Simulation summary

CeNiIn (space group P6̄2m), element: Ni by PBEsol, harmonic -> one-dimensional root mean square displacement of nickel atoms at 298 K (PBEsol) 0.104 angstrom
V(PO₄)(OH) (space group P1̄) by r²SCAN+U -> heat of formation -2.23 eV per atom
AlTaO4 (space group Pbcn) by DFT-r2SCAN -> max. principal κL (300 K, BTE, r2SCAN) 14.09 W/m-K
Y₂ScTe₄ (space group C2/m) by DFT-r2SCAN -> B0 42 GPa
Sc3TaZn3 (space group R3m) by DFT-r2SCAN -> rigidity modulus 20 GPa, E-modulus 56 GPa
AsS2 (space group C2/m) by DFT-HSE06 -> theoretical minimum direct band gap 1.97 eV
SrPt₆P₂ (space group Pa3̄), wavelength: 394, thickness: 10 by DFT-r2SCAN -> lowest principal plasma energy 1.94 eV, ratio of the second-largest to the largest principal plasma energy 1, reflectance R at λ = 394 nm 47 %, −Re(ε)/Im(ε) at a wavelength of 394 nm 0.00, lightness index L* 76, a* (+ red, − green) 3
CaTb₂S₄ (space group Fd3̄m) by DFT-r2SCAN -> B0 61 GPa
AgZnGaS₃ (space group I4̄2d), temperature: 600, bands: hse06, carriers: electrons, doping: 19 by AMSET without the carriers' screening of phonons (r²SCAN's bands fitted to HSE06's, with spin-orbit coupling) -> AMSET-calculated electron mobility μe at 600 K 88 cm2/V·s, AMSET-calculated n-type mobility at 600 K along the axis with the second-highest mobility 87 cm2/V·s, ratio of POP to total scattering rate for electrons in the pristine crystal at T = 600 K 95 %, polar optical phonon scattering rate of electrons in the pure crystal at 600 K 87.0 per ps, electron drift mobility μ computed using AMSET at a carrier density of 10¹⁹ cm⁻³ and 600 K 66 cm2/V·s, electron conductivity σn at 600 K (10¹⁹ electrons/cm³, AMSET) 106 S/cm
Ba₂PtIn₃ (space group Cm) by DFT-r2SCAN -> density ρ 7.34 g/cm3, formation energy with respect to competing phases 48 meV per atom, cohesive energy 3.51 eV per atom, Fermi-level density of states 0.31 per eV per atom
ikunolite (Bi₄S₃) by r²SCAN+rVV10 -> rigidity modulus 16 GPa, E-modulus 43 GPa
MnP-type nickel monosilicide by DFT-r2SCAN -> density ρ 6.06 g/cm3, formation energy with respect to competing phases -29 meV per atom, cohesive energy 5.12 eV per atom, Fermi-level density of states 0.25 per eV per atom; vs measured: density 5.99 g/cm³
Ba2Si3O8 (space group P21/c) by r²SCAN0 -> heat of formation -3.26 eV per atom; vs measured: formation enthalpy -4194 kJ/mol (298 K, calorimetry)
Co₈Ge(301) surface (space group I4/mmm) by DFT-r2SCAN -> surface energy γ 1.97 J m-2
cubic spinel CuIn₅S₈ by DFT-r2SCAN -> net spin moment 0.00 μB/atom
InAl₂N₃ (space group Cmc2₁) by Boltzmann equation in r²SCAN+rVV10 -> max/min LTC anisotropy at 300 K (DFT-r2SCAN + BTE) 1.08, r2SCAN BTE phonon thermal conductivity κph in the direction of poorest heat conduction at 300 K 62.83 W/m-K, mean relative phonon linewidth at 300 K (dispersion-corrected r2SCAN) 0.4 %, orientation-averaged phonon thermal conductivity at 300 K from r²SCAN Boltzmann transport calculations 65.65 W/m-K
Mg₂CdTe₃ (space group Cc) by phonons at Γ and the response to a field (r²SCAN+rVV10) -> static dielectric constant used in AMSET 8.1, effective polar-optical-phonon (POP) energy 27 meV
CaSc2O4 (space group Pnma) by DFT-r2SCAN -> max. principal κL (300 K, BTE, r2SCAN) 11.49 W/m-K
Mo₂C (molybdenum hemicarbide) (space group Pbcn) by DFT-r2SCAN -> rigidity modulus 156 GPa, E-modulus 400 GPa; vs measured: shear modulus 139 GPa (ultrasonic pulse-echo), Young's modulus 351 GPa (ultrasonic pulse-echo)
In2Ga3 (space group R-3m) by DFT-r2SCAN -> heat of formation 0.09 eV per atom
MgAl (space group P4/mmm) by DFT-r2SCAN -> density ρ 2.27 g/cm3, formation energy with respect to competing phases 23 meV per atom, cohesive energy 2.65 eV per atom, Fermi-level density of states 0.37 per eV per atom
Ba₂SrY₂Cu₂PtO₁₀ (space group C2/m) by DFT-HSE06 (remark: without scattering by spins) -> phonon thermal conductivity along a at 300 K from the BTE with HSE06 force constants 3.20 W/m-K, κL along b at 300 K (BTE, HSE06) 3.89 W/m-K, lattice thermal conductivity along the c axis at 300 K (BTE, HSE06) 3.40 W/m-K, average lattice thermal conductivity without isotope scattering at 300 K from the Boltzmann transport equation using HSE06 3.40 W/m-K, highest principal lattice thermal conductivity at 300 K from the Peierls–Boltzmann equation with the HSE06 hybrid functional 3.89 W/m-K
(C4H4N2)(C2I2) (space group P-1) by r²SCAN+rVV10 -> net spin moment 0.00 μB/atom
Pd₂InAl (space group P4/mmm) by r²SCAN, for the best-conducting or the mean polarisation (remark: above a zero of ε1 at 2.20 eV that is too damped to count) -> lowest plasmon energy ħω_p (highest-conductivity or averaged polarization) 14.54 eV
LuNi2 Laves phase (space group Fd-3m) by DFT-r2SCAN -> heat of formation -0.46 eV per atom
Hg₂ZnTe₃ (space group Imm2), temperature: 300, grain: 50 by DFT-r2SCAN -> c-axis κ_lat at 300 K from first-principles Boltzmann transport (r²SCAN) 0.91 W/m-K, fraction of bulk lattice thermal conductivity retained at a grain size of 50 nm at 300 K (r2SCAN) 54.3 %
K4MgI6 (space group Im-3m) by r²SCAN+rVV10 -> theoretical band gap 3.96 eV
TaCo₅ (space group Cmmm) by r²SCAN+rVV10 -> maximum local moment m_max 1.76 μB, volume magnetization μ0M 1.08 T, absolute spin polarisation at the Fermi level 62 %, FM stabilisation energy against the most favourable competing order 102 meV per magnetic atom
MgHg₂Se₃ (space group Imm2) by DFT-HSE06 -> theoretical band gap 0.97 eV
GdFe₄B(112̄0) surface (space group P6/mmm) by DFT-r2SCAN -> surface energy γ 2.18 J m-2
LaNbSi₃ (space group P6₃/mmc) by PBEsol with the coupling to phonons -> γ 11.49 mJ/(mol K²)
BaZnSb₂ (space group I4/mmm) by DFT-r2SCAN -> rigidity modulus 25 GPa, E-modulus 62 GPa